DFT results

Compound	Symmetry	System	Method	Remark	Result	experiment
In2Si2O7	C2/m	+1.6% uniaxial strain along [001]	HSE	-	longest Si bond length in the first coordination shell 1.637 Å; mean lateral strain ε<sub>lat</sub> -0.538 %	-
FePt6Ni	P4/mmm	-	r²SCAN-L	-	average DOS within approximately ±0.2 eV of the Fermi level 1.005 states/eV per atom; maximum atom-resolved spin moment 3.228 Bohr magnetons	-
Ti<sub>4</sub>AlN<sub>3</sub>	P6<sub>3</sub>/mmc	+3% biaxial strain in the (10-10) plane	optPBE-vdW	-	calculated E<sub>gap</sub> 0.00 eV	unstrained Ti4AlN3 (P63/mmc): band gap 0 eV (a metal, no gap)
Be<sub>2</sub>Zn<sub>2</sub>STe<sub>3</sub>	Pmm2	at 0.5 GPa	HSE	-	calculated direct gap E<sub>g</sub>,dir 2.366 eV; median energy of optical excitations 6.181 eV	-
germanium(II) fluoride (GeF<sub>2</sub>)	P4/nmm	-	HISS	-	calculated E<sub>gap</sub> 5.49 eV	-
β-cobalt tetraborate	-	spins ferromagnetic	GGA-PBEsol	-	E<sub>f</sub> -2.17 eV atom⁻¹	-
LuN<sub>2</sub>	Fm-3m	-	DFT-LDA	-	E<sub>f</sub> -0.09 eV atom⁻¹	-
B2 MnPd	-	-3% biaxial strain in the (111) plane, other dimensions held	SevenNet-l3i5 (machine-learned potential)	not the ground state	energy relative to the unstrained structure 29.12 meV per atom; half-trace of the in-plane stress tensor (compression negative) -11.06 GPa	-
Mo<sub>2</sub>WAl	P4/mmm	-	PET-MAD-S 1.6 (machine-learned potential)	-	modulus of rigidity (Hill average) 75.35 GPa; aggregate Young's modulus Y (VRH) 201.9 GPa; c<sub>11</sub> 305.7 GPa; c<sub>12</sub> 144.2 GPa; c<sub>13</sub> 184.2 GPa; c<sub>33</sub> 253.7 GPa	-
TiRhCoGa	F-43m	-	PET-OMat-S (machine-learned potential)	-	modulus of rigidity (Hill average) 57.91 GPa; aggregate Young's modulus Y (VRH) 157.2 GPa; highest Γ-point phonon frequency of the simulation cell 267.9 cm^-1; polycrystalline Poisson's ratio ν (Hill average) 0.357; longitudinal sound velocity v<sub>l</sub> (polycrystalline) 5.511 km/s; v<sub>t</sub> (polycrystal) 2.600 km/s	-
Sr<sub>2</sub>AgSb	Fm-3m	-	PET-OMat-S (machine-learned potential)	-	lowest ω<sub>opt</sub>(Γ) (< 0 if imaginary) 63.71 cm^-1	-
SrCaPb4O10	P1	-	GGA-PBEsol	-	E<sub>f</sub> -1.47 eV atom⁻¹	-
In<sub>2</sub>GaAl<sub>2</sub>N<sub>5</sub>	I-4m2	-	mBEEF	-	directionally averaged hole effective mass (harmonic mean) 0.452 m0	-
Ag6Si2O7	P2/c	+3% uniaxial strain along [010]	SCAN	-	median energy of optical excitations 5.794 eV	-
MoIr2Co	Ama2	+3% uniaxial strain along [100], other dimensions held	PET-OMat-S (machine-learned potential)	-	energy relative to the unstrained structure 19.08 meV per atom; uniaxial stress (tension positive) 14.30 GPa	-
Ti2PtAl3	P63/mmc	+1% biaxial strain in the (0001) plane	EAM (force field)	-	volume per atom 16.7 Å³/atom	-
Sn<sub>2</sub>Si<sub>4</sub>GeC	Pm	at 3 GPa	AM05	-	average DOS within approximately ±0.2 eV of the Fermi level 0.117 states/eV per atom	-
PdNi<sub>3</sub>Au<sub>3</sub>In<sub>3</sub>	P3m1	-2.4% biaxial strain in the (0001) plane	r²SCAN	-	(0001) out-of-plane strain 2.162 %	-
HfTiAg	P4/mmm	-	MACE-MPA-0 (machine-learned potential)	-	Θ<sub>D</sub> (elastic) 267.3 K	-
beta-arsenic(III) telluride	R-3m	+2.4% uniaxial strain along [0001]	DFT-LDA	-	volume per atom 26.7 Å³/atom	unstrained As2Te3 (C2/m): volume 28.35 Å³/atom (300 K, diffraction)
H8P2ClF	F-43m	-	GGA-PBEsol	-	volume per atom 10.5 Å³/atom	-
CoAl<sub>2</sub>Si<sub>2</sub>	C2/m	-	HSE	-	calculated E<sub>gap</sub> 0.00 eV	-
Pb<sub>2</sub>NbTaO<sub>6</sub>	P4/mmm	at 4 GPa	rSCAN	-	average DOS within approximately ±0.2 eV of the Fermi level 0.408 states/eV per atom	-
SnPt<sub>2</sub>S<sub>2</sub>Se<sub>4</sub>	P3m1	+1.5% uniaxial strain along [0001]	rev-vdW-DF2	-	average DOS within approximately ±0.2 eV of the Fermi level 0.131 states/eV per atom; energy relative to the unstrained structure 0.204 meV per atom; uniaxial stress (tension positive) 0.328 GPa	-
NbRuCo<sub>4</sub>	F-43m	-0.75% biaxial strain in the (111) plane	GGA-PBEsol	-	volume per atom 11.8 Å³/atom	-
Li<sub>7</sub>Mg<sub>5</sub>Ni<sub>4</sub>Ag<sub>2</sub>	Cm	-1% biaxial strain in the (001) plane	HSEsol	-	calculated E<sub>gap</sub> 0.00 eV	-
MgCdRh<sub>8</sub>Zn<sub>4</sub>Si<sub>2</sub>	I4/mmm	+3% shear strain between [001] and [100]	HSE	-	calculated E<sub>gap</sub> 0.00 eV	-
La<sub>4</sub>SnPbO<sub>10</sub>	P2/m	-	r²SCAN+rVV10	-	volume per atom 13.8 Å³/atom	-
Fe<sub>2</sub>Pd<sub>8</sub>Ru	C2/m	-	r²SCAN	-	magnetic moment per atom 1.07 μB per atom	-
Lu<sub>2</sub>Br<sub>5</sub>	P2<sub>1</sub>/m	-3% uniaxial strain along [010]	rev-vdW-DF2	doubtful: the average over energy may be far from the value at the Fermi level itself, and can even change the other way	average DOS within approximately ±0.4 eV of the Fermi level 0.357 states/eV per atom	-
InSnS<sub>3</sub>	C2/m	-	vdW-DF-cx	-	calculated direct gap E<sub>g</sub>,dir 0.890 eV	-
CsBrI<sub>6</sub>	R-3m	-	DFT-LDA	-	calculated E<sub>gap</sub> 0.41 eV	-